Calculated properties

Within DFT-PBEsol, FeB-type manganese monoboride (No. 62) (AFM ↑↓↑↓) is found to have a lattice constant a of 5.358 Å, a lattice constant b of 2.966 Å, a lattice constant c of 3.998 Å, a density of 6.873 g/cm³ and a mean distance to the nearest neighbour of 1.960 Å. In the lab, MnB (Pnma) shows a = 5.539, b = 2.962, c = 4.127 Å (single crystal, 295 K, single-crystal X-ray diffraction, on the paper's own axes) and a density of 6.2 g/cm³ (288 K).
Within DFT (r2SCAN), Mn2Co4SiGe (P4/mmm) (-2% biaxial strain in the (001) plane) is found to have a lattice constant a of 3.902 Å, a lattice constant c of 5.775 Å, a density of 8.430 g/cm³, a mean distance to the nearest neighbour of 2.416 Å, a shortest distance from Co to its first shell of neighbours of 2.404 Å and a longest distance from Co to its first shell of neighbours of 2.964 Å.
Heusler Mn2VAl was studied in DFT-PBEsol (remark: doubtful), where its lattice constant a equals 5.740 Å, its density equals 6.596 g/cm³ and its mean distance to the nearest neighbour equals 2.485 Å. Experiment gives it a = 5.897 Å.
CaTiPt6 (No. 123) was studied in DFT (r2SCAN), where its lattice constant a equals 3.996 Å, its lattice constant c equals 7.983 Å, its density equals 16.39 g/cm³ and its mean distance to the nearest neighbour equals 2.757 Å.
NiPtAgCuAl4 (No. 25) was studied in DFT (r2SCAN), where its lattice constant a equals 3.837 Å, its lattice constant b equals 3.859 Å, its lattice constant c equals 7.628 Å, its density equals 7.838 g/cm³ and its mean distance to the nearest neighbour equals 2.550 Å.
MgZr2N (No. 12) was studied in DFT (r2SCAN), where its lattice constant a equals 5.644 Å, its lattice constant b equals 3.306 Å, its lattice constant c equals 7.998 Å, its density equals 5.096 g/cm³, its mean distance to the nearest neighbour equals 2.488 Å and its β of the conventional cell equals 105.4 °.
Within hybrid DFT (HSE06), Cs3RbSe2 (P-4m2) is found to have a lattice constant a of 5.916 Å, a lattice constant c of 8.365 Å, a density of 3.642 g/cm³ and a mean distance to the nearest neighbour of 3.613 Å.
Ag9Al5Ga (R3) was studied in DFT (r2SCAN), where its lattice constant a equals 7.608 Å, its lattice constant c equals 16.14 Å, its density equals 7.238 g/cm³ and its mean distance to the nearest neighbour equals 2.647 Å.
Within DFT (r2SCAN), Ru2PtPdNi4 (No. 25) ((010) biaxial strain, ε = -1%) is found to have a lattice constant a of 3.645 Å, a lattice constant b of 3.790 Å, a lattice constant c of 7.183 Å, a density of 12.36 g/cm³, a mean distance to the nearest neighbour of 2.511 Å and a shortest distance from Ni to its first shell of neighbours of 2.456 Å.
Within hybrid DFT (HSE06), Al6S2OSe6 (No. 44) is found to have a lattice constant a of 11.22 Å, a lattice constant b of 11.46 Å, a lattice constant c of 5.613 Å, a density of 3.292 g/cm³ and a mean distance to the nearest neighbour of 2.177 Å.
Within DFT-PBEsol, Mn4CoNi3 (No. 42) is found to have a lattice constant a of 4.950 Å, a lattice constant b of 7.933 Å, a lattice constant c of 8.702 Å, a density of 8.841 g/cm³ and a mean distance to the nearest neighbour of 2.444 Å.
Ag2HgGeSe2Te2 (Fmm2) was studied in DFT (r2SCAN), where its lattice constant a equals 8.653 Å, its lattice constant b equals 8.864 Å, its lattice constant c equals 12.28 Å, its density equals 6.362 g/cm³ and its mean distance to the nearest neighbour equals 2.562 Å.
Within DFT (r2SCAN), SrSnSe2 (No. 26) is found to have a lattice constant a of 4.342 Å, a lattice constant b of 4.442 Å, a lattice constant c of 12.53 Å, a density of 5.008 g/cm³ and a mean distance to the nearest neighbour of 2.879 Å.
Within HSE06+D3, C10H14O4Pt (P-1) is found to have a lattice constant a of 5.792 Å, a lattice constant b of 6.886 Å, a lattice constant c of 7.891 Å, a density of 2.409 g/cm³, a mean distance to the nearest neighbour of 1.171 Å and a shortest distance from Pt to its first shell of neighbours of 1.982 Å. Experimentally, it has a = 5.724, b = 7.075, c = 7.942 Å (single crystal, 200 K, single-crystal X-ray diffraction, on the paper's own axes).
Within DFT-PBEsol, La2CoCrO6 (No. 148) is found to have a lattice constant a of 5.441 Å, a lattice constant c of 12.96 Å, a density of 7.269 g/cm³ and a mean distance to the nearest neighbour of 2.018 Å.
C2H2N2O (No. 62) (2 GPa) was studied in HSE06+D3, where its lattice constant a equals 8.375 Å, its lattice constant c equals 6.918 Å, its density equals 1.643 g/cm³, its mean distance to the nearest neighbour equals 1.117 Å, its shortest distance from C to its first shell of neighbours equals 1.149 Å and its longest distance from C to its first shell of neighbours equals 1.471 Å. Measurements on C2H2N2O (Pnma) find a = 8.519, b = 5.427, c = 7.235 Å (single crystal, 293 K, single-crystal X-ray diffraction, on the paper's own axes).
Within r²SCAN+rVV10, Sn3Si5C6Ge2 (No. 156) ((0001) biaxial strain, ε = +1.6%) is found to have a lattice constant a of 3.337 Å, a lattice constant c of 25.46 Å, a density of 4.827 g/cm³, a mean distance to the nearest neighbour of 2.020 Å, a shortest distance from Si to its first shell of neighbours of 1.863 Å and a strain normal to the (0001) plane of -0.405 %.
CaIn2SiO6 (No. 9) (6 GPa) was studied in DFT (r2SCAN), where its lattice constant a equals 10.64 Å, its lattice constant b equals 8.899 Å, its lattice constant c equals 5.504 Å, its density equals 5.285 g/cm³, its mean distance to the nearest neighbour equals 1.885 Å and its shortest distance from O to its first shell of neighbours equals 1.610 Å.
LiMgBN2 (I-4m2) was studied in hybrid DFT (HSE06), where its lattice constant a equals 3.770 Å, its lattice constant c equals 8.860 Å, its density equals 1.848 g/cm³ and its mean distance to the nearest neighbour equals 1.633 Å. As measured, LiMgBN2 (tetragonal) has a density of 1.81 g/cm³ (X-ray density).
beta1-potassium hexafluorouranate(IV) was studied in DFT-PBEsol, where its lattice constant a equals 6.545 Å, its lattice constant c equals 3.685 Å, its density equals 5.227 g/cm³ and its mean distance to the nearest neighbour equals 2.366 Å. When it is measured, a = 6.54, c = 3.76 Å (β1, hexagonal, X-ray diffraction) and the density is 5.123 g/cm³ (β1, single crystal, calculated from X-ray cell, X-ray diffraction).
Zr8C4O (P-4m2) (+0.5% biaxial strain in the (001) plane) was studied in DFT (r2SCAN), where its lattice constant a equals 4.659 Å, its lattice constant c equals 9.553 Å, its density equals 6.356 g/cm³, its mean distance to the nearest neighbour equals 2.277 Å, its shortest distance from C to its first shell of neighbours equals 2.201 Å and its longest distance from C to its first shell of neighbours equals 2.335 Å.
C2HgN2 (No. 122) was studied in HSE06+D3, where its lattice constant a equals 9.640 Å, its lattice constant c equals 8.994 Å, its density equals 4.015 g/cm³, its mean distance to the nearest neighbour equals 1.332 Å, its shortest distance from N to its first shell of neighbours equals 1.155 Å and its longest distance from N to its first shell of neighbours equals 1.155 Å. When it is measured, a = 9.71, c = 8.94 Å (F1_1 type) and the density is 3.996 g/cm³ (tetragonal, 298 K).
Zr8SiC3 (No. 166) (4 GPa) was studied in DFT (r2SCAN), where its lattice constant a equals 6.672 Å, its lattice constant c equals 17.10 Å, its density equals 6.001 g/cm³, its mean distance to the nearest neighbour equals 2.310 Å, its shortest distance from Zr to its first shell of neighbours equals 2.283 Å and its longest distance from Zr to its first shell of neighbours equals 2.515 Å.
CB4Cl6O (No. 160) (2 GPa) was studied in HSE06+D3, where its lattice constant a equals 10.59 Å, its lattice constant c equals 7.176 Å, its density equals 2.029 g/cm³, its mean distance to the nearest neighbour equals 1.606 Å, its shortest distance from Cl to its first shell of neighbours equals 1.736 Å and its longest distance from Cl to its first shell of neighbours equals 1.742 Å. Experimentally, CB4Cl6O (R3m) at ambient pressure has a = 11.15, c = 7.586 Å (292 K, diffraction).
Within DFT (r2SCAN), Zn3CdHgSeTe4 (No. 6) (under uniaxial strain of -1.5% in the [010] direction) is found to have a lattice constant a of 7.654 Å, a lattice constant b of 4.325 Å, a lattice constant c of 18.21 Å, a density of 6.121 g/cm³, a mean distance to the nearest neighbour of 2.637 Å and a shortest distance from Hg to its first shell of neighbours of 2.773 Å.
Hg4Se3S (Pm) was studied in r²SCAN+D3(BJ), where its lattice constant a equals 4.414 Å, its lattice constant b equals 6.551 Å, its lattice constant c equals 7.411 Å, its density equals 8.302 g/cm³ and its mean distance to the nearest neighbour equals 2.456 Å.
Al2Ti2O7 (No. 15) (under uniaxial strain of +0.75% in the [001] direction) was studied in DFT (r2SCAN), where its lattice constant a equals 6.751 Å, its lattice constant b equals 7.926 Å, its lattice constant c equals 10.34 Å, its density equals 3.329 g/cm³, its mean distance to the nearest neighbour equals 1.788 Å and its shortest distance from O to its first shell of neighbours equals 1.757 Å.
La3NbO7 (No. 63) was studied in hybrid DFT (HSE06), where its lattice constant a equals 11.13 Å, its lattice constant b equals 7.569 Å, its lattice constant c equals 7.764 Å, its density equals 6.313 g/cm³, its mean distance to the nearest neighbour equals 2.150 Å and its shortest distance from O to its first shell of neighbours equals 1.980 Å. Experimentally, it has a = 11.167, b = 7.629, c = 7.753 Å (diffraction, on the paper's own axes).
Ni2AgPb (No. 225) was studied in DFT-PBEsol, where its lattice constant a equals 6.192 Å, its density equals 12.10 g/cm³, its mean distance to the nearest neighbour equals 2.681 Å and its shortest distance from Pb to another atom equals 2.681 Å.
CaIn2Sb (P4/mmm) (at 1.5 GPa) was studied in DFT (r2SCAN) (remark: doubtful: the k-mesh, or the interpolation on it, may be too coarse), where its lattice constant a equals 4.509 Å, its lattice constant c equals 5.135 Å, its mean distance to the nearest neighbour equals 3.188 Å, its shortest distance from In to its first shell of neighbours equals 3.188 Å and its longest distance from In to its first shell of neighbours equals 3.417 Å.
Within DFT (r2SCAN), Pd2CoSn4 (No. 12) is found to have a lattice constant a of 13.18 Å, a lattice constant b of 3.680 Å, a lattice constant c of 6.533 Å, a density of 8.842 g/cm³, a mean distance to the nearest neighbour of 2.604 Å and a β of the conventional cell of 117.7 °.
Within DFT (r2SCAN), Ta4W (No. 87) is found to have a lattice constant a of 7.350 Å, a lattice constant c of 3.255 Å, a density of 17.14 g/cm³ and a mean distance to the nearest neighbour of 2.782 Å.